First-principles data

orthorhombic Ni3AgCuGa3 (Pmm2, no. 25), -0.75% biaxial strain in the (100) plane | r²SCAN | longest distance from Ga to its first shell of neighbours: 2.810 Å | strain normal to the (100) plane: 0.878 %
BaO6 (C2/c) | HSE06 (remark: doubtful) | calculated smallest direct gap: 1.302 eV
orthorhombic MoWAl2Co4 (Amm2, no. 38) | MACE-MPA-0 (machine-learned potential) | energy of formation: -0.08 eV/atom
tetragonal Nb3Se2 (I4/mmm, no. 139), +1% biaxial strain in the (001) plane | r2SCAN+D3(BJ) | lattice constant a: 3.427 Å | lattice constant c: 16.58 Å | density: 7.447 g/cm³ | mean distance to the nearest neighbour: 2.706 Å | shortest distance from Se to its first shell of neighbours: 2.695 Å | longest distance from Se to its first shell of neighbours: 2.752 Å
BaPdGa6 (P4/mmm) | TM (remark: doubtful) | density of states within about 0.2 eV of the Fermi level: 0.355 states/eV per atom
monoclinic Rb3KZn2Pb2 (Pm, no. 6), -2.25% biaxial strain in the (001) plane | PBEsol | volume: 37.6 Å³/atom
monoclinic Cd4Sn4S2Te5Se (P2/m, no. 10) | PBEsol | volume: 26.4 Å³/atom
TiNb3Ga4 (Pmm2) | PBEsol | volume: 16.1 Å³/atom
tetragonal iron antimonate (I4_1md, no. 109), -1.2% biaxial strain in the (001) plane | PBEsol (remark: doubtful: the result may have an error that comes from the set-up or the analysis) | largest spin moment on one atom: 3.622 μB
rhombohedral V3W2 (R-3m, no. 166) | SevenNet-l3i5 (machine-learned potential) (remark: without LO-TO splitting) | top optical phonon: 194 cm-1
monoclinic Pb6CdSnSe8 (P2/m, no. 10), -1% uniaxial strain along [100] | PET-OMAD-S (machine-learned potential) | energy relative to the unstrained cell: 0.325 meV/atom | uniaxial stress, positive in tension: -0.370 GPa
tetragonal Ti2Cu3 (I4/mmm, no. 139), +2.25% shear strain between [001] and [100] | HSE06 (remark: doubtful) | energy relative to the unstrained cell: 1.645 meV/atom | shear stress: 1.646 GPa
orthorhombic MgCdZnHgS4 (Pmm2, no. 25) | PBEsol+D3(BJ) (remark: without LO-TO splitting) | top optical phonon: 385 cm-1
monoclinic BaVI4 (P2/m, no. 10) | vdW-DF-cx (remark: doubtful) | hole mass (harmonic mean over directions): 2.406 m_e
1T-palladium ditelluride | AM05 | volume: 24.1 Å³/atom; vs lab value: volume 23.90 Å³/atom (113 K, diffraction)
triclinic C2H2BClF3N (P-1, no. 2), at 1.5 GPa | mTASK (remark: doubtful) | hole mass (harmonic mean over directions): 5.849 m_e
orthorhombic GeSiC3 (Imm2, no. 44), at 2.5 GPa | r²SCAN | lattice constant a: 2.791 Å | lattice constant b: 16.10 Å | lattice constant c: 4.380 Å | density: 4.613 g/cm³ | mean distance to the nearest neighbour: 1.731 Å | shortest distance from Si to its first shell of neighbours: 1.836 Å
tetragonal VAu (P4/mmm, no. 123) | SCAN (remark: doubtful: it includes the strain energy of another functional's geometry) | energy of formation: -0.06 eV/atom
rhombohedral carbon diselenide (R-3m, no. 166) | HSE06+D3 | calculated smallest direct gap: 3.405 eV | hole mass (harmonic mean over directions): 0.966 m_e | elastic constant C11: 4.88 GPa | elastic constant C12: 4.07 GPa | elastic constant C13: 0.60 GPa | elastic constant C33: 8.37 GPa
rhombohedral In3Se4 (R-3m, no. 166), at 1 GPa | BEEF-vdW | density of states within about 0.2 eV of the Fermi level: 0.180 states/eV per atom
orthorhombic ZrTaV4 (I2_12_12_1, no. 24) | r²SCAN | density of states within about 0.4 eV of the Fermi level: 1.505 states/eV per atom | energy relative to the Pmma order: -0.188 meV/atom
C2HgN2O2 (Cmce) | LDA (remark: doubtful: it includes the strain energy of another functional's geometry) | energy of formation: 0.22 eV/atom; vs lab value: formation enthalpy 267.7 kJ/mol
LuAuOS (Cmme) | SevenNet-0 (machine-learned potential) | lowest optical phonon at the zone centre (negative if imaginary): 12.11 cm⁻¹
rhombohedral CrAs2Se6 (R3, no. 146), +2.4% biaxial strain in the (0001) plane, other dimensions held | rev-vdW-DF2 | net moment: 0.22 μB/atom
Li4OBr2 (I4/mmm), -1% biaxial strain in the (110) plane | r2SCAN-L | volume: 14.7 Å³/atom
orthorhombic MgPb3Se3Te (Pmm2, no. 25) | MACE-MPA-0 (machine-learned potential) | lowest optical phonon at the zone centre (negative if imaginary): -129.8 cm⁻¹
orthorhombic Si3GeC2 (Cmc2_1, no. 36), +0.5% uniaxial strain along [100] | MACE-MPA-0 (machine-learned potential) | volume: 13.5 Å³/atom
Cu3Ni2AgIn2 (R3m) | r²SCAN | volume: 14.2 Å³/atom
monoclinic Pb5Se5O (C2/m, no. 12) | r²SCAN | mean distance from the O site to its 6 nearest neighbours: 2.855 Å
In4AlP4Sb (Imm2), +3% biaxial strain in the (001) plane, other dimensions held | HSE06 | calculated smallest direct gap: 0.730 eV | median energy of the optical transitions: 4.306 eV
trigonal Fe9Al2Ge (P-3m1, no. 164) | PBEsol | bulk modulus: 193 GPa
monoclinic Sc8Cd3Ag (C2/m, no. 12) | PBEsol | density of states within about 0.4 eV of the Fermi level: 1.390 states/eV per atom